First-principles data

Crystal	Space group	Case	Method	Cell volume per atom [A^3/atom]	experimental value
BaTl$_2$Se$_4$	Cccm	-	rev-vdW-DF2	33.3	-
copper chromium diselenide	R3m	external pressure of 5 GPa	r2SCAN	18.1	CuCrSe2 (R3m) at ambient pressure: volume 18.89 Å³/atom (diffraction)
Ca$_4$Cd$_4$SiGe$_3$	I4mm	-	r2SCAN	23.6	-
Ti2Ga	P63/mmc	-	MS2	15.8	volume 16.15 Å³/atom (diffraction)
defect chalcopyrite CdGa2Te4	I-4	-	r2SCAN	32.8	volume 31.32 Å³/atom (diffraction)
Cd$_4$Zn$_3$S$_6$Se	R3m	external pressure of 2 GPa	r2SCAN0	22.5	-
MoSiGe	P3212	-	PET-OMat-S+D3(BJ) (machine-learned potential)	14.0	-
gallium(III) oxide	Pbcn	-	PBEsol	9.4	Ga2O3 (C2/m): volume 10.44 Å³/atom (273 K, diffraction)
HfZrMoRh	P4mm	-	r2SCAN+SOC	17.8	-
MgZnO$_2$	Cmmm	(001)-plane biaxial strain: -0.5%	WC	12.4	-
EuLaZn$_3$In	P3m1	-	MACE-MPA-0 (machine-learned potential)	24.5	-
Y$_2$Au$_3$Zn	R-3m	-	N12	20.1	-
PdCu$_4$	I4/m	uniaxially strained by +1.5% along [001]	vdW-DF-C09	12.1	unstrained PdCu4 (P42/m): volume 12.44 Å³/atom (diffraction)
BaH$_2$CdO$_2$Cl$_2$	P3m1	-	PBEsol	17.5	-
Ti$_3$C$_2$	R-3m	-	MACE-MPA-0 (machine-learned potential)	12.3	-
Sb$_4$TeSe$_5$	Cm	-	BEEF-vdW	30.7	-
TiHf$_2$B$_6$	P6/mmm	-	LDA	9.1	-
PdNiO2	R-3m	+1% biaxial strain in the (0001) plane	r2SCAN+SOC	10.7	-
SiGe$_5$	Imm2	-	PBEsol	22.3	-
Zr$_2$VW	R-3m	-	r2SCAN	18.9	-
Sb3GaSe3STe2	Cm	-	r2SCAN+D3(BJ)	28.3	-
Au$_2$Cu$_2$InSn	I4mm	-	r2SCAN	17.9	-
BeCd$_4$Se$_3$Te$_2$	Imm2	-	MACE-MPA-0 (machine-learned potential)	29.7	-
bct Si	I4/mmm	+1.5% uniaxial strain along [001]	LDA	21.0	unstrained Si (Fd-3m): volume 20.02 Å³/atom (298 K, diffraction)